According to DFT (PBE), ScInN2 in P4/nmm (remark: doubtful) has a mean electronic relative permittivity of 9.919 and a long-wavelength refractive index (mean over directions) of 3.150. At the DFT (PBE) level, rock-salt RbH shows a mean electronic relative permittivity of 2.795, a long-wavelength refractive index (mean over directions) of 1.672 and a birefringence (extraordinary less ordinary index) of 0.000. At the DFT (PBEsol) level, Ge2SnN4 in No. 9 (remark: doubtful) shows a mean electronic relative permittivity of 6.680 and a long-wavelength refractive index (mean over directions) of 2.585. According to DFT (PBE), t-HfO2 has a mean electronic relative permittivity of 4.949, a long-wavelength refractive index (mean over directions) of 2.224 and a birefringence (extraordinary less ordinary index) of -0.084. In the lab, HfO2 (phase not stated) shows an electronic permittivity of 4 (from refractive index squared) and a refractive index of 1.95 (infrared). According to PBE+D3(BJ), trigonal Se (-3.6% biaxial strain in the (10-10) plane) (remark: doubtful) has a mean electronic relative permittivity of 19.82. When unstrained Se (P3121) is measured, the electronic permittivity is 6.6 (in the basal plane, crystalline, infrared). According to PBEsol+D3(BJ), 3C-SiC in F-43m (at 4 GPa) has a mean electronic relative permittivity of 6.956, a long-wavelength refractive index (mean over directions) of 2.637 and a birefringence (extraordinary less ordinary index) of 0.000. Experiment gives SiC (6-layer polytype, P63mc) at ambient pressure a size of the birefringence of 0.043 (at 589 nm, Thibault's sodium-light value). Experiment gives SiC (F-43m) at ambient pressure an electronic permittivity of 6.52. Experiment gives SiC (cubic, F-43m) at ambient pressure a refractive index of 2.65 (at 589 nm). At the DFT (PBEsol) level, O2-LiCoO2 (-2.25% biaxial strain in the (0001) plane) (remark: doubtful) shows a mean electronic relative permittivity of 8.570 and a long-wavelength refractive index (mean over directions) of 2.928. At the DFT (PBE) level, ordered Hf0.25Ti0.75O2 in No. 115 shows a mean electronic relative permittivity of 5.988, a long-wavelength refractive index (mean over directions) of 2.447 and a birefringence (extraordinary less ordinary index) of -0.138.